Calculated properties

According to PBE, AlTi₄N₃ MAX phase has a lattice constant a of 2.995 Å, a lattice constant c of 23.47 Å, a density of 4.745 g/cm³ and a mean distance to the nearest neighbour of 2.186 Å. In the lab, AlTi4N3 (P63/mmc) shows a = 2.988, c = 23.372 Å (Rietveld refinement of neutron and X-ray powder diffraction) and a density of 4.7 g/cm³ (413 MAX phase).

According to WC, orthorhombic SnHf₂GeO₈ (space group Cmm2) has a formation energy of -2.65 eV/atom.

At the vdW-DF level, orthorhombic VTaSe₄ (vanadium tantalum selenide) (space group Cmmm) (remark: doubtful: it includes the strain energy of another functional's geometry) shows a formation energy of -0.59 eV/atom.

At the PW91 level, TaNbC2 (space group R-3m) shows a density of states within about 0.2 eV of the Fermi level of 0.348 states/eV per atom and a mean Fermi velocity of 7.079 10⁵ m/s.

According to PBEsol, orthorhombic ordered Si₃.₅Ge₁.₅C₂ (space group Imm2) has a volume of 14.1 Å³/atom.

At the GW (G0W0@PBE) level, orthorhombic ordered Ge₀.₂₅Si₀.₇₅O₂ (space group Immm) shows a theoretical band gap of 6.56 eV.

According to PBEsol, PtNiSi2 (space group Pmn21) (+1% uniaxial strain along [010], other dimensions held) has a mean distance to the nearest neighbour of 2.350 Å, a shortest distance from Pt to its first shell of neighbours of 2.350 Å and a longest distance from Pt to its first shell of neighbours of 2.821 Å.

At the PET-OMat-S+D3(BJ) (machine-learned potential) level, 3R-MoS2 (space group R3m) shows a volume of 17.5 Å³/atom. In experiments on it, the volume is 17.73 Å³/atom (diffraction).

At the MACE-MPA-0 (machine-learned potential) level, rhombohedral In₇P₅As₂ (space group R3m) (-2.4% axial strain in the [0001] direction) shows a volume of 27.2 Å³/atom.

According to PBEsol, a 2D sheet of In₃BiSe₃Te₃ has a formation energy of -0.31 eV/atom.

According to LDA, GaAlN2 (space group P3m1) (-2.4% biaxial strain in the (0001) plane) (remark: without LO-TO splitting) has a highest zone-center phonon of 745 cm-1.

At the PBEsol level, MnFePtNi (space group Pmm2) (-1.5% biaxial strain in the (001) plane, other dimensions held) shows a theoretical band gap of 0.00 eV.

At the PET-MAD-S 1.6 (machine-learned potential) level, hexagonal TiMoN₂ (titanium molybdenum nitride) (space group P6̄m2) (remark: without LO-TO splitting) shows a highest zone-center phonon of 556 cm-1.

At the PBEsol level, a 2D sheet of TaAlSe₂Te₂ (uniaxial strain of +3% parallel to the shortest primitive vector, no Poisson relaxation) shows a density of states within about 0.2 eV of the Fermi level of 0.316 states/eV per atom and a uniaxial stress, positive in tension of 0.796 N/m.

At the PBE level, tetragonal NdNi₂Sn₂ intermetallic (space group P4/nmm) shows a volume of 20.1 Å³/atom. Measurements on NdNi2Sn2 (I4/mmm) find a volume of 19.69 Å³/atom (diffraction).

At the PET-OMat-S+D3(BJ) (machine-learned potential) level, orthorhombic In₂YAlN₄ (indium yttrium aluminum nitride) (space group Ama2) shows a formation energy of -0.75 eV/atom.